Computed values

compound & symmetry & case & functional & calculated direct band gap [eV] & measured \\
\hline
NaLiTa$_{2}$O$_{6}$ & Cmmm & - & DFT-PBE & 2.793 & - \\
LaYAl2O6 & P4/mmm & - & HSE06@PBE & 5.347 & - \\
NaLuS$_{2}$ & R$\bar{3}$m & - & revPBE & 3.349 & - \\
GaAlO$_{3}$ & R3m & (11$\bar{2}$0) biaxial strain, ε = -0.8% & WC & 2.969 & GaAlO3 (alloy, R-3c): band gap 6.45 eV (film, XPS energy-loss onset) \\
cinnabar-type HgSe & - & cell parameters taken from HgS & GW (G₀W₀@PBE) & 0.977 & unstrained HgSe (F-43m): band gap 0.0 eV (zero-gap material) \\
SnClF & P6$_{3}$/mmc & - & DFT-HSE06 & 3.135 & - \\
Mg$_{3}$As$_{2}$ & Pn$\bar{3}$m & (001) biaxial strain, ε = +1.6% & PBE0 & 2.075 & unstrained Mg3As2 (cubic, Ia-3): band gap 2.6 eV \\
BaCa$_{3}$O$_{4}$ & C2/m & (010) biaxial strain, ε = -2.25% & DFT-PBE & 2.968 & - \\